Nb2Ba4O9 (P6_3/m), +0.8% biaxial strain parallel to (0001); GGA-PBEsol; lattice parameter a: 6.101 Å; length of lattice vector c: 16.38 Å; crystallographic density D_x: 5.531 g/cc; nearest-neighbor distance averaged over all atoms: 2.150 Å; minimum distance from O to its nearest neighbors: 1.889 Å; longest O–neighbour distance in the first coordination sphere: 2.159 Å
α-Ga2O3 (R-3c), +0.75% uniaxial strain along [1-100]; GGA-PBEsol; lattice parameter a: 5.031 Å; length of lattice vector c: 13.44 Å; crystallographic density D_x: 6.376 g/cc; nearest-neighbor distance averaged over all atoms: 1.930 Å; minimum distance from O to its nearest neighbors: 1.928 Å; longest O–neighbour distance in the first coordination sphere: 2.093 Å [observed: unstrained Ga2O3 (α (corundum type), R-3c): density = 6.4762 g/cm³ (297 K, X-ray density); unstrained Ga2O3 (α, R-3c): a = 4.98, c = 13.43 Å]
tetradymite-type Sb2SeTe2; PBE+D3(BJ); lattice parameter a: 4.188 Å; length of lattice vector c: 29.31 Å; crystallographic density D_x: 6.463 g/cc; nearest-neighbor distance averaged over all atoms: 2.987 Å; minimum distance from Te to its nearest neighbors: 2.985 Å; longest Te–neighbour distance in the first coordination sphere: 2.985 Å [observed: a = 4.178, c = 29.896 Å (rhombohedral tetradymite, 300 K, hexagonal setting, powder XRD)]
AlFeBi2O6 (R3); GGA-PBE; lattice parameter a: 5.541 Å; length of lattice vector c: 13.86 Å; crystallographic density D_x: 8.069 g/cc; nearest-neighbor distance averaged over all atoms: 2.005 Å; minimum distance from Fe to its nearest neighbors: 1.956 Å; longest Fe–neighbour distance in the first coordination sphere: 2.200 Å
GaBP2 (P3m1); GGA-PBE; lattice parameter a: 3.525 Å; length of lattice vector c: 5.958 Å; crystallographic density D_x: 3.691 g/cc; nearest-neighbor distance averaged over all atoms: 2.090 Å; minimum distance from P to its nearest neighbors: 1.984 Å; longest P–neighbour distance in the first coordination sphere: 2.360 Å
InGaPSb (P3m1), -1% biaxial strain in the (0001) plane; GGA-PBE; lattice parameter a: 4.230 Å; length of lattice vector c: 7.202 Å; crystallographic density D_x: 5.018 g/cc; nearest-neighbor distance averaged over all atoms: 2.582 Å; minimum distance from Sb to its nearest neighbors: 2.699 Å; longest Sb–neighbour distance in the first coordination sphere: 2.757 Å
ordered Al0.75Ga0.25N (P3m1); GGA-PBE; lattice parameter a: 3.150 Å; length of lattice vector c: 20.32 Å; crystallographic density D_x: 3.931 g/cc; nearest-neighbor distance averaged over all atoms: 1.914 Å; minimum distance from Al to its nearest neighbors: 1.909 Å; longest Al–neighbour distance in the first coordination sphere: 1.913 Å
Rb2SiF6 (Fm-3m), uniaxial strain ε = +1% along [111]; GGA-PBEsol; lattice parameter a: 8.418 Å; crystallographic density D_x: 3.486 g/cc; nearest-neighbor distance averaged over all atoms: 1.990 Å; minimum distance from Rb to its nearest neighbors: 2.991 Å; longest Rb–neighbour distance in the first coordination sphere: 3.019 Å; mean strain normal to the load axis: -0.306 % [observed: unstrained Rb2SiF6 (Fm-3m): density = 3.34 g/cm³; unstrained Rb2SiF6 (J1_1 (K2PtCl6 type), Fm-3m): a = 8.47 Å (diffraction)]
SnGeSi2O8 (Imm2), +2.4% biaxial strain in the (100) plane; GGA-PBEsol; lattice parameter a: 6.121 Å; unit-cell parameter b: 6.472 Å; length of lattice vector c: 5.899 Å; crystallographic density D_x: 5.336 g/cc; nearest-neighbor distance averaged over all atoms: 1.832 Å; minimum distance from Ge to its nearest neighbors: 1.879 Å
CrTi2N3 (C2/m); GGA-PBEsol; lattice parameter a: 5.109 Å; unit-cell parameter b: 8.850 Å; length of lattice vector c: 5.045 Å; crystallographic density D_x: 5.870 g/cc; nearest-neighbor distance averaged over all atoms: 2.060 Å; conventional unit cell angle β: 109.7 degrees
ordered In0.5Ga0.5As0.5Sb0.5 (R3m), uniaxial strain ε = +1% along [0001]; GGA-PBEsol; lattice parameter a: 4.297 Å; length of lattice vector c: 21.56 Å; crystallographic density D_x: 5.509 g/cc; nearest-neighbor distance averaged over all atoms: 2.615 Å; minimum distance from In to its nearest neighbors: 2.640 Å; longest In–neighbour distance in the first coordination sphere: 2.746 Å
Sn2Fe (Fmmm), uniaxial strain ε = -2% along [001]; GGA-PBE; lattice parameter a: 5.224 Å; unit-cell parameter b: 9.309 Å; length of lattice vector c: 9.328 Å; crystallographic density D_x: 8.588 g/cc; nearest-neighbor distance averaged over all atoms: 2.734 Å; minimum distance from Sn to its nearest neighbors: 2.793 Å
Sc7YN8 (Cmmm); GGA-PBEsol; lattice parameter a: 6.399 Å; unit-cell parameter b: 9.048 Å; length of lattice vector c: 6.404 Å; crystallographic density D_x: 4.619 g/cc; nearest-neighbor distance averaged over all atoms: 2.232 Å
NbZr2HfSe8 (R3m), under 4 GPa pressure; GGA-PBEsol; lattice parameter a: 4.850 Å; length of lattice vector c: 34.79 Å; crystallographic density D_x: 7.630 g/cc; nearest-neighbor distance averaged over all atoms: 2.629 Å
InCu2Fe2Mn (Cmc2_1); GGA-PBE; lattice parameter a: 4.721 Å; unit-cell parameter b: 8.780 Å; length of lattice vector c: 8.103 Å
AlGaZnO4 (Imma), +4.5% biaxial strain parallel to (100); r²SCAN; lattice parameter a: 5.616 Å; unit-cell parameter b: 6.108 Å; length of lattice vector c: 8.603 Å; crystallographic density D_x: 5.088 g/cc; nearest-neighbor distance averaged over all atoms: 1.967 Å; minimum distance from O to its nearest neighbors: 1.932 Å
MoW2ZrN4 (P2/m), uniaxial strain ε = +0.8% along [100]; GGA-PBEsol; lattice parameter a: 5.028 Å; unit-cell parameter b: 2.876 Å; length of lattice vector c: 5.758 Å; crystallographic density D_x: 12.18 g/cc; nearest-neighbor distance averaged over all atoms: 2.173 Å; minimum distance from Zr to its nearest neighbors: 2.257 Å
Co5RuTaNb (Pmm2), under 7.5 GPa pressure; r²SCAN; lattice parameter a: 3.612 Å; unit-cell parameter b: 3.627 Å; length of lattice vector c: 7.253 Å; crystallographic density D_x: 11.70 g/cc; nearest-neighbor distance averaged over all atoms: 2.531 Å; minimum distance from Nb to its nearest neighbors: 2.526 Å
ordered Hf0.25Zr0.5Ti0.25O2 (I-4); r²SCAN; lattice parameter a: 5.028 Å; length of lattice vector c: 10.44 Å; crystallographic density D_x: 6.758 g/cc; nearest-neighbor distance averaged over all atoms: 1.973 Å; minimum distance from O to its nearest neighbors: 1.856 Å; longest O–neighbour distance in the first coordination sphere: 2.216 Å
VGeSi (F222); GGA-PBE; lattice parameter a: 4.685 Å; unit-cell parameter b: 8.279 Å; length of lattice vector c: 8.546 Å; crystallographic density D_x: 6.079 g/cc; nearest-neighbor distance averaged over all atoms: 2.523 Å; minimum distance from Ge to its nearest neighbors: 2.514 Å
ordered TaAs0.5P0.5 (Imm2), -2% biaxial strain parallel to (001); r²SCAN; lattice parameter a: 3.298 Å; unit-cell parameter b: 3.334 Å; length of lattice vector c: 11.81 Å; crystallographic density D_x: 11.97 g/cc; nearest-neighbor distance averaged over all atoms: 2.532 Å; minimum distance from As to its nearest neighbors: 2.575 Å
Al5Ga2P2As5 (R3m), uniaxial strain ε = -1.5% along [1-100]; GGA-PBE; lattice parameter a: 3.970 Å; length of lattice vector c: 68.90 Å; crystallographic density D_x: 3.729 g/cc; nearest-neighbor distance averaged over all atoms: 2.431 Å; minimum distance from Al to its nearest neighbors: 2.387 Å; longest Al–neighbour distance in the first coordination sphere: 2.480 Å
CuBa2TeSe6 (I4/m); r²SCAN; lattice parameter a: 6.751 Å; length of lattice vector c: 12.61 Å; crystallographic density D_x: 5.429 g/cc; nearest-neighbor distance averaged over all atoms: 2.716 Å; minimum distance from Cu to its nearest neighbors: 2.391 Å; longest Cu–neighbour distance in the first coordination sphere: 2.391 Å
NbYO4 (P-4m2), under 20 GPa pressure; r²SCAN; lattice parameter a: 3.488 Å; length of lattice vector c: 5.169 Å; crystallographic density D_x: 6.490 g/cc; nearest-neighbor distance averaged over all atoms: 2.081 Å; minimum distance from Nb to its nearest neighbors: 2.013 Å; longest Nb–neighbour distance in the first coordination sphere: 2.013 Å [observed: NbYO4 (C2/c) at ambient pressure: density = 5.52 g/cm³]